TaMoC in Pna21, no spin by r²SCAN → K0 296 GPa
RuB in No. 109 by r²SCAN → K0 325 GPa; vs experiment: RuB (P-6m2): bulk modulus = 261 GPa (powder)
alpha-NaN3 by r²SCAN → K0 26 GPa; vs experiment: bulk modulus = 17.56 GPa (equation of state)
Tl3VO4 in No. 44 by r²SCAN+rVV10 → K0 34 GPa
jacutingaite-type HgPd2Se3 by r²SCAN → K0 59 GPa
LuZrHgGa2 in No. 127, non-spin-polarized by r²SCAN → K0 96 GPa
FrSbPo2 in No. 166 by r²SCAN+rVV10 → K0 26 GPa
CaV(BO3)2 in No. 2 by r²SCAN → K0 133 GPa
NaLi3F4 in R-3m by r²SCAN → K0 69 GPa
ScMg5Au4 in R-3m by r²SCAN → K0 78 GPa
Eu2AgAuSb2 in No. 187 by r²SCAN → K0 53 GPa
Li2BeO2 in Amm2 by r²SCAN+rVV10 → K0 96 GPa